First-principles data

We ran LAK on TaScBa2O6 in Pmm2 (ε_biax = -3% in the (010) plane) and found that its theoretical band gap is 1.68 eV. Measurements on unstrained TaScBa2O6 (Fm-3m) find a band gap of 4.66 eV (powder, diffuse reflectance).
When Al2InAs3 in P3m1 is calculated with GGA-PBEsol, the density is 4.434 g/cm³, the mean distance to the nearest neighbour is 2.487 Å, the lattice constant a is 4.099 Å, the lattice constant c is 20.25 Å and the mean distance from the As site to its 4 nearest neighbours is 2.519 Å.